Computed values

cubic BaTiO3 in Pm-3m, -0.75% isotropic strain within the (001) plane / DFT (PBEsol) / average volume per atom 12.5 A^3/atom [expt.: unstrained BaTiO3 (Pm-3m): volume = 12.86 Å³/atom (diffraction)]
Ta7TiC8 in Pmmm, +0.8% biaxial strain in the (001) plane / PET-OMat-S (machine-learned potential) / average volume per atom 11.2 A^3/atom
skutterudite-type NiSb3, -1.5% isotropic strain within the (110) plane / r2SCAN meta-GGA / average volume per atom 23.8 A^3/atom
ZrW5N6 in P-31m / r2SCAN meta-GGA / average volume per atom 10.4 A^3/atom
InGaAs2 in Pmn21 / DFT-LDA / average volume per atom 24.8 A^3/atom
CsRbSn2Br6 in P4/mmm / SevenNet-0 (machine-learned potential) / average volume per atom 40.6 A^3/atom
HfSiO4 in P-3m1 / LAK / average volume per atom 22.2 A^3/atom [expt.: HfSiO4 (I41/amd): volume = 10.73 Å³/atom (diffraction)]
LaYGa2S6 in R32, P = 15 GPa / PET-OMAD-S (machine-learned potential) / average volume per atom 17.5 A^3/atom
rhombohedral BiFeO3 in R3c, +1.5% biaxial strain in the (0001) plane / DFT (PBE) / average volume per atom 13.0 A^3/atom [expt.: unstrained BiFeO3 (R3c): volume = 12.36 Å³/atom (296 K, diffraction)]
InGa3Al2P2As4 in P1, P1-type order, 36% pairs of dissimilar atoms / DFT (PBEsol) / average volume per atom 22.7 A^3/atom
VFeBi in F-43m / DFT (PBEsol) / average volume per atom 16.8 A^3/atom
Cr5B2Si in I4/mcm / r2SCAN meta-GGA / average volume per atom 9.9 A^3/atom
SiGe7 in Cm, at 4 GPa / DFT (PBE) / average volume per atom 22.2 A^3/atom
CaTi2O4 in Cmcm, uniaxial strain ∥ [010]: +0.8% / PET-OMat-S (machine-learned potential) / average volume per atom 11.0 A^3/atom [expt.: unstrained CaTi2O4 (Cmcm): volume = 10.87 Å³/atom (diffraction)]
Na2O in Pn-3m / DFT (PBE) / average volume per atom 21.5 A^3/atom [expt.: Na2O (Fm-3m): volume = 14.25 Å³/atom (diffraction)]
Y2BiNbO7 in Imma / MACE-MPA-0 (machine-learned potential) / average volume per atom 14.3 A^3/atom
KFeF3 in P4/mmm / PET-OMat-S (machine-learned potential) / average volume per atom 14.7 A^3/atom [expt.: KFeF3 (Pm-3m): volume = 13.98 Å³/atom (diffraction)]
Na4RuPtSb4 in C2/m, uniaxial strain ∥ [010]: +2.25% / r2SCAN meta-GGA / average volume per atom 25.5 A^3/atom
gahnite (Al2ZnO4) / rigid-ion Morse (force field) / average volume per atom 9.3 A^3/atom [expt.: volume = 9.44 Å³/atom (diffraction)]
MnFeNi2 in Pmmm, +2% isotropic strain within the (001) plane / DFT (PBEsol) / average volume per atom 11.2 A^3/atom
Ga5AlAs6 in Cm, -1.5% isotropic strain within the (001) plane / DFT (PBE) / average volume per atom 23.4 A^3/atom
rutile TiO2 in P4_2/mnm / GFN1-xTB (tight binding) / average volume per atom 9.3 A^3/atom [expt.: volume = 10.41 Å³/atom (diffraction)]
GeSi5N8 in R-3m / r2SCAN meta-GGA / average volume per atom 8.5 A^3/atom
GeSi5 in C2/m / GFN1-xTB (tight binding) / average volume per atom 22.4 A^3/atom
GeSi3O8 in P2/m / revPBE / average volume per atom 8.7 A^3/atom
GeSi3 in Pmm2, P = 3 GPa / GFN1-xTB (tight binding) / average volume per atom 21.8 A^3/atom
TiMoCSn in Pmm2, at 3 GPa / DFT-LDA / average volume per atom 16.4 A^3/atom
cubic Ba2BiTaO6 in Fm-3m / MACE-MPA-0+D3(BJ) (machine-learned potential) / average volume per atom 16.2 A^3/atom
Au2AgGe in P-6m2 / PET-OMat-S (machine-learned potential) / average volume per atom 20.6 A^3/atom
Ta3Nb3Si4 in Amm2, +1.6% biaxial strain in the (001) plane / r2SCAN meta-GGA / average volume per atom 16.2 A^3/atom
HFeO2 in Pmn2_1, +0.8% isotropic strain within the (001) plane / SevenNet-l3i5 (machine-learned potential) / average volume per atom 8.7 A^3/atom [expt.: unstrained HFeO2 (Cmc21): volume = 9.32 Å³/atom (diffraction)]
FeCl2 in C2/m, +1.5% uniaxial strain along [010] / rev-vdW-DF2 (remark: not the ground state) / average volume per atom 20.7 A^3/atom [expt.: unstrained FeCl2 (R-3m): volume = 21.91 Å³/atom (diffraction)]